Computed values

PBEsol predicts that beryllium (Be) (Im3̄m) (remark: doubtful) has an average DOS within approximately ±0.2 eV of the Fermi level of 0.120 states/eV per atom.

PBE predicts that NbCo₂ (Fd3̄m) has an average DOS within approximately ±0.2 eV of the Fermi level of 1.565 states/eV per atom.

SevenNet-l3i5 (machine-learned potential) gives Cd4Se3Te (P3m1) a bulk modulus B_0 of 40 GPa.

LDA gives SnGe₂N₄ (R3m) (remark: doubtful: it includes the strain energy of another functional's geometry) a ΔH_f of -0.22 eV atom⁻¹.

PBE gives Na₂MnZnSb₂ (P4̄m2) (+1% biaxial strain in the (001) plane) a highest spin moment of any atom of 3.821 μB, a strain energy per atom of 0.890 meV/atom and an average in-plane stress (σ_xx + σ_yy)/2 (tensile > 0) of 0.606 GPa.

PBEsol gives tetragonal molybdenum digermanide (-1% biaxial strain in the (001) plane) a volume per atom of 14.6 A^3/atom. Experiment gives unstrained MoGe2 (Pnma) a volume of 15.65 Å³/atom (diffraction).

PBE predicts that BaFeF4 (Cmc21) (spins ferromagnetic) has a ΔH_f of -2.87 eV atom⁻¹.

SCAN gives manganese(II) telluride (MnTe) (P6₃/mmc) a highest spin moment of any atom of 4.085 μB. When MnTe (P63/mmc) is measured, the ordered moment is 4.62 μB (for Mn, at 2 K, by neutron diffraction, on a single crystal).

PBE+D3 gives Ag3AsS3 (C2/c) (-2% uniaxial strain along [001]) an average electron effective mass of 1.09 m_e.

LDA predicts that ordered Cs₀.₅Na₀.₅Cl₀.₅I₀.₅ (R3m) has a calculated band-gap energy of 3.29 eV.

PET-OMat-S (machine-learned potential) gives W₂AlN (P6₃/mmc) (remark: without LO-TO splitting) a highest-frequency Γ mode without LO–TO splitting of 577 1/cm.

CHGNet 0.3.0 (machine-learned potential) predicts that Ba3Au2 (R-3) (+2% biaxial strain in the (0001) plane) has a volume per atom of 40.2 A^3/atom.

r2SCAN gives ordered Zr₀.₂₅Ti₀.₇₅O₂ (Immm) a harmonic mean of the directional hole effective masses of 2.169 m_e.

SevenNet-0 (machine-learned potential) gives GeBiSbSe₄ (I4̄m2) (remark: without LO-TO splitting) a highest-frequency Γ mode without LO–TO splitting of 138 1/cm.

PBE predicts that germanium (Ge) (at 2.5 GPa) has a volume per atom of 23.1 A^3/atom. Experimentally, Ge (Fd-3m) at ambient pressure has a volume of 22.64 Å³/atom (298 K, diffraction).

r2SCAN+D3(BJ) predicts that wurtzite ZnSe (P63mc) has a calculated smallest valence-to-conduction band gap at the same k-point of 2.021 eV. In the lab, it shows a band gap of 2.79 eV (wurtzite, 300 K, direct, light polarized normal to c, photoconductivity).

PET-OMat-S (machine-learned potential) predicts that AuRuV₂O₇ (C2) has a bulk modulus B_0 of 91 GPa.

LDA gives ordered WSnSe₀.₅Te₃.₅ (Pm) (remark: doubtful: it includes the strain energy of another functional's geometry) a ΔH_f of -0.01 eV atom⁻¹.

PBE+D3(BJ) gives covellite cupric sulfide an average DOS within approximately ±0.4 eV of the Fermi level of 0.304 states/eV per atom.

PBEsol predicts that gallium(III) phosphide (GaP) has a calculated smallest valence-to-conduction band gap at the same k-point of 1.798 eV. As measured, it has a smallest direct gap of 2.74 eV (gap at the Γ point).

rigid-ion Morse (force field) predicts that cubic perovskite BZO (+1.6% biaxial strain in the (110) plane) has a volume per atom of 15.1 A^3/atom. In experiments on unstrained BaZrO3 (Pm-3m), the volume is 14.73 Å³/atom (diffraction).

LDA predicts that a two-dimensional crystal of GeBiInS₄ has a calculated band-gap energy of 0.32 eV.

PBEsol predicts that Mg₃S₂Se (I4̄m2) has a volume per atom of 23.7 A^3/atom.

BLYP predicts that zinc metavanadate (ZnV₂O₆) (C2/m) has a ΔH_f of -2.36 eV atom⁻¹.